anatase-type ZrO₂ | MACE-MPA-0 (machine-learned potential) | G_H 29.21 GPa | Young's modulus E in the Hill approximation 82.39 GPa | second-order elastic constant C11 265.8 GPa | second-order elastic constant C12 105.4 GPa | second-order elastic constant C13 114.7 GPa | second-order elastic constant C33 190.2 GPa; vs lab value: ZrO2 (monoclinic, P21/c): shear modulus 96 GPa (polycrystal, 298 K); ZrO2 (phase not stated): Young's modulus 190 GPa (298 K)
In₂Ga₂AlP₄As [Cm, monoclinic] | LDA | cell volume per atom 22.1 Å³ per atom
(112̄0) MgAl₂N₂ surface [R3̄m, rhombohedral], t_film = 7.6 Å | HSE06 | EA 3.16 eV
(1 0 0) GaAl₂P₃ surface [I4̄m2, tetragonal], t_film = 3.9 Å | HSE06@PBE | calculated band gap 3.02 eV
HfZr₂TiN₄ [Cmmm, orthorhombic], substitutional C on the N site (next to 2 Hf, 2 Ti and 2 Zr), dopant: C, 25% | PBE | lattice parameter a 6.414 angstrom | lattice constant b 9.095 angstrom | cell length c 3.206 angstrom | mean distance between the dopant and its 6 nearest neighbours 2.250 angstrom | per-atom volume change ΔV/V_0 1.605 %
(101̄0) Re₃Co surface [P6₃/mmc, hexagonal], t_film = 4.6 Å | r2SCAN+rVV10 | calculated band gap 0.00 eV
(0 1 0) HfTiO₄ surface [P2₁/m, monoclinic], t_film = 3.6 Å | LDA+U | calculated band gap 3.99 eV; vs lab value: HfTiO4 (orthorhombic, Pbcn): optical gap 3.42 eV (film, as deposited, indirect allowed transition, XPS Hf:Ti 0.48:0.52, optical absorption)
(112̄0) MgCdTe₂ surface [R3m, rhombohedral], t_film = 7.0 Å | LAK | calculated direct band gap 2.311 eV
(112̄0) MgZn₃S₂Se₂ surface [P3m1, trigonal], t_film = 8.0 Å | r2SCAN+D3(BJ)-ATM | EA 3.42 eV
zinc-blende GaP [F-43m], (110) surface, 9.6 Å film | LDA | surface energy 1.02 J/m²; vs lab value: surface energy 1.9 J/m² (zinc-blende, (110) face)
TaWMo₂S₈ [Pmm2, orthorhombic], neutral antisite Mo on the S sublattice (next to 2 Mo and 1 W), 24-atom simulation cell | r2SCAN+rVV10 | average displacement of first-nearest-neighbor atoms away from the defect site -0.195 angstrom | largest atomic shift in the host crystal 0.305 angstrom
NbNiAl2 [I-4m2], Sn substituting for Al (site 1 of 2), 1 in 18 | r2SCAN (remark: doubtful: it includes the strain energy of another functional's geometry) | substitutional energy 1.06 eV
BaSrTi₂O₆ [Fm3̄m, cubic] | GW (G0W0@PBE) | calculated band gap 3.17 eV; vs lab value: BaSrTi2O6 (alloy, Pm-3m): band gap 3.46 eV (film, optical absorption edge)
alpha-Mg | LDA (remark: doubtful: the k-mesh, or the interpolation on it, may be too coarse) | DOS near E_F (about ±0.2 eV) 0.431 states/eV per atom
TiCd [P4/nmm, tetragonal], substitutional Pb on the Cd site, dopant: Pb, 12.5% | PBEsol | lattice parameter a 2.903 angstrom | cell length c 8.849 angstrom | mean distance between the dopant and its 12 nearest neighbours 3.054 angstrom | per-atom volume change ΔV/V_0 2.585 %
PtBiSb [R3] | SevenNet-l3i5 (machine-learned potential) | second-order elastic constant C44 17.22 GPa | ν_H 0.412
Nb2VCN2 [I4/mmm], neutral C vacancy, 30-atom cell, from the pure elements | PBEsol | formation energy 0.14 eV
(0 0 1) FeB surface [Pnma, orthorhombic], t_film = 7.9 Å | LDA | magnetic moment per atom 0.86 Bohr magnetons per atom
(1 0 0) PdNiGe₂ surface [Pmn2₁, orthorhombic], t_film = 3.5 Å | PBE | work function φ 4.80 eV
(1 1 0) α-CuInSe₂ surface, t_film = 4.1 Å | HSEsol | calculated band gap 2.01 eV; vs lab value: bulk CuInSe2 (chalcopyrite, I-42d): band gap 1.04 eV (single crystal, 300 K, spectroscopic ellipsometry)
cuprostibite (Cu₂Sb), substitutional Sn on the Sb site, 1 in every 8 substituted | PBEsol | lattice parameter a 3.950 angstrom | cell length c 6.062 angstrom | mean distance between the dopant and its 9 nearest neighbours 2.742 angstrom | per-atom volume change ΔV/V_0 -0.191 %
(0 1 0) In₂GaAsP₂ surface [Cc, monoclinic], t_film = 6.2 Å | LDA | calculated direct band gap 0.841 eV
6R-PbI₂ [R3̄m, rhombohedral], freestanding sheet, 3L | r2SCAN+rVV10 | EA 3.74 eV
GaAl₂N₃ [Cm, monoclinic] | PBE0@PBE | calculated band gap 5.14 eV; vs lab value: GaAl2N3 (alloy, P63mc): band gap 4.87 eV (film, optical transmittance and reflectance)